Computed values

At the DFT-PBEsol level, ZnPd$_{7}$Sb$_{2}$As$_{2}$ (I4/mmm) shows a lattice parameter a of 3.844 angstrom, a c lattice constant of 29.86 angstrom, a calculated density of 9.062 g/cm3, a mean distance to the closest neighbouring atom of 2.521 angstrom and a shortest interatomic distance of 2.430 angstrom.
According to DFT-r2SCAN, TlSbSe$_{2}$ (P1) has a lattice parameter a of 4.127 angstrom, a lattice constant b of 9.216 angstrom and a c lattice constant of 12.97 angstrom.
At the DFT-HSE06 level, the $\mathrm{Li_{Na}}$ defect (site 1 of 2) in TlNa$_{4}$I$_{5}$ (Immm) (1 in 12) shows a lattice parameter a of 4.607 angstrom, a lattice constant b of 6.704 angstrom, a c lattice constant of 23.40 angstrom, an average distance from the impurity site to the 6 nearest atoms of 3.145 angstrom and a relative change in volume per atom of -1.320 %.
According to DFT-PBEsol, Er substituting for Ba in BaSi2 (P4332) (1 in 8) has a lattice parameter a of 6.611 angstrom, an average distance from the impurity site to the 8 nearest atoms of 3.222 angstrom and a relative change in volume per atom of -2.354 %.
According to DFT-r2SCAN, Sn$_{8}$CuAu$_{7}$ (P-3m1) has a lattice parameter a of 4.335 angstrom and a c lattice constant of 22.03 angstrom.
According to DFT-PBEsol, Sn$_{2}$Ir$_{2}$Ce (P4/nmm) has a lattice parameter a of 4.389 angstrom, a c lattice constant of 10.88 angstrom, a calculated density of 12.07 g/cm3, a mean distance to the closest neighbouring atom of 2.740 angstrom and a shortest interatomic distance of 2.544 angstrom. Measurements on Sn2Ir2Ce (P4/nmm) find a = 4.499, c = 10.044 Å (diffraction).
According to DFT-HSE06, the $\mathrm{S_{O}}$ defect in cubic antiperovskite Ca$_{3}$GeO (Pm-3m) (1 in 8) has a lattice parameter a of 4.785 angstrom, an average distance from the impurity site to the 6 nearest atoms of 2.555 angstrom and a relative change in volume per atom of 4.374 %.
According to DFT-r2SCAN, Ga substituting for Al in La6Al2NO (Fm-3m) (1 in 8) has a lattice parameter a of 10.13 angstrom, an average distance from the impurity site to the 12 nearest atoms of 3.575 angstrom and a relative change in volume per atom of -0.211 %.
According to DFT-r2SCAN, chalcopyrite GaAgS$_{2}$ has a lattice parameter a of 5.751 angstrom and a c lattice constant of 10.40 angstrom. In experiments on it, a = 5.755, c = 10.28 Å (chalcopyrite, 298 K).
At the DFT-r2SCAN level, the $\mathrm{Au_{Nb}}$ defect (site 2 of 2) in monoclinic NbTe$_{2}$ (1 in 9) shows a lattice parameter a of 15.12 angstrom, a lattice constant b of 3.742 angstrom, a c lattice constant of 9.487 angstrom, an average distance from the impurity site to the 6 nearest atoms of 2.767 angstrom and a relative change in volume per atom of 1.264 %.
According to DFT-r2SCAN, the $\mathrm{Cd_{Al}}$ defect in Al$_{2}$RuNb (P4/mmm) (5% Cd) has a lattice parameter a of 2.987 angstrom, a c lattice constant of 6.778 angstrom, an average distance from the impurity site to the 13 nearest atoms of 2.867 angstrom and a relative change in volume per atom of 0.901 %.
At the r2SCAN+rVV10 level, As substituting for Hg in cinnabar (HgS) (P3221) (16.7% As) shows a lattice parameter a of 4.234 angstrom, a c lattice constant of 9.332 angstrom, an average distance from the impurity site to the 2 nearest atoms of 2.244 angstrom and a relative change in volume per atom of -0.719 %.
At the DFT-r2SCAN level, SnSi2 (P2/m) shows a lattice parameter a of 7.137 angstrom, a lattice constant b of 4.121 angstrom and a c lattice constant of 10.05 angstrom.
According to DFT-r2SCAN, the $\mathrm{Sc_{Ti}}$ defect in GaIr$_{2}$Ti (P4/mmm) (1 in 8) has a lattice parameter a of 4.101 angstrom, a c lattice constant of 3.438 angstrom, an average distance from the impurity site to the 12 nearest atoms of 2.792 angstrom and a relative change in volume per atom of 0.607 %.
At the DFT-r2SCAN level, Ir substituting for Pt in L12 Fe3Pt (Pm-3m) (1 in 8) shows a lattice parameter a of 3.743 angstrom, an average distance from the impurity site to the 12 nearest atoms of 2.644 angstrom and a relative change in volume per atom of -0.041 %.
At the DFT-r2SCAN level, Os substituting for Fe in Nb2V3Fe (R-3m) (1 in 4) shows a lattice parameter a of 5.036 angstrom, a c lattice constant of 12.03 angstrom, an average distance from the impurity site to the 6 nearest atoms of 2.537 angstrom and a relative change in volume per atom of 1.403 %.
At the DFT-r2SCAN level, matlockite-type BaFI (P4/nmm) shows a lattice parameter a of 4.671 angstrom and a c lattice constant of 8.036 angstrom. When it is measured, a = 4.66 Å (PbFCl type).
According to DFT-r2SCAN, the $\mathrm{P_{Ge}}$ defect (site 2 of 5) in Ge$_{7}$C (Pmm2) (14.3% P) has a lattice parameter a of 3.887 angstrom, a lattice constant b of 7.738 angstrom, a c lattice constant of 5.130 angstrom, an average nearest-neighbor distance at the doped site of 1.834 angstrom and a relative change in volume per atom of -2.298 %.
According to DFT-r2SCAN, the $\mathrm{Li_{Pd}}$ defect in AlInNi$_{2}$Pd$_{2}$Ti$_{2}$ (P-4m2) (1 in 8) has a lattice parameter a of 4.285 angstrom, a c lattice constant of 6.298 angstrom, an average distance from the impurity site to the 13 nearest atoms of 2.769 angstrom and a relative change in volume per atom of -0.549 %.
At the DFT-r2SCAN level, Cu$_{6}$Ni (P-1) shows a lattice parameter a of 2.523 angstrom, a lattice constant b of 4.353 angstrom, a c lattice constant of 7.527 angstrom, a calculated density of 9.272 g/cm3, a mean distance to the closest neighbouring atom of 2.496 angstrom and an average bond length from Ni to its 12 closest atoms of 2.503 angstrom.
According to DFT-PBEsol, Bi$_{2}$MnSe$_{4}$ (I4$_{1}$/amd) has a lattice parameter a of 8.206 angstrom and a c lattice constant of 11.61 angstrom.
According to DFT-r2SCAN, ZrTi2N4 (Cmcm) has a lattice parameter a of 2.980 angstrom, a lattice constant b of 9.778 angstrom and a c lattice constant of 9.972 angstrom.
According to DFT-r2SCAN, Pt$_{3}$Fe (I4/mmm) has a lattice parameter a of 3.899 angstrom and a c lattice constant of 7.753 angstrom.
According to DFT-r2SCAN, AlZr$_{6}$O (R-3) has a lattice parameter a of 8.476 angstrom, a c lattice constant of 7.647 angstrom, a calculated density of 6.181 g/cm3, a mean distance to the closest neighbouring atom of 2.374 angstrom and an average bond length from Al to its 12 closest atoms of 3.141 angstrom.